Calculated properties

Task: estimate the B3PW91 result for a neutral vacant selenium site (VSe) (site 6 of 6) in ordered Mg0.5Cd0.5Se [P3m1] (48 atoms per supercell).
Answer: calculated widest band gap in the vicinity of the Fermi level 1.658 eV and calculated ε(lowest unoccupied) − ε(highest occupied) 1.658 eV

Q: What does r²SCAN give for Ca substituting for Sr in SrFe2OSe2 [Pmmn] (1 in 4) (remark: not the ground state)?
A: The a-axis length is 3.897 angstrom, the length of lattice vector b is 9.515 angstrom, the cell length c is 6.636 angstrom, the mean dopant-site bond length (CN = 2) is 2.308 angstrom and the relative change in mean atomic volume is -1.168 %.

Task: estimate the HSE12s result for a carbon-for-nitrogen substitution (CN) (next to 2 Hf, 1 Nb and 3 Zr) in NbZr2HfN4 [P2/m] (1 out of 16).
Answer: electronic DOS in a window of about ±0.4 eV centered on the Fermi energy 0.305 states/eV per atom

Task: estimate the PBEsol result for a palladium-for-platinum substitution (PdPt) in L12 Pt3Ti (1 out of 24).
Answer: electronic DOS in a window of about ±0.4 eV centered on the Fermi energy 0.713 states/eV per atom

Q: What does r²SCAN give for the (001) surface of rock-salt CrN [Fm-3m] (4.1 Å film) (remark: not the ground state; doubtful)?
A: The surface energy is 1.35 J/m^2.

Q: What does PBEsol give for the (100) surface of Cd5SeTe4 [I-4m2] (9.1 Å film)?
A: The electron affinity (EA) is 4.01 eV.

Task: estimate the r2SCAN+SOC result for Ta4V4Pd [Cm].
Answer: electronic DOS in a window of about ±0.4 eV centered on the Fermi energy 0.987 states/eV per atom

In the lab, V2O3 (R-3c) shows a formation enthalpy of -1219 kJ/mol (298 K, Kubaschewski thermochemical tables).
Q: What does r²SCAN give for corundum-type V2O3?
A: The formation energy is -2.64 eV per atom.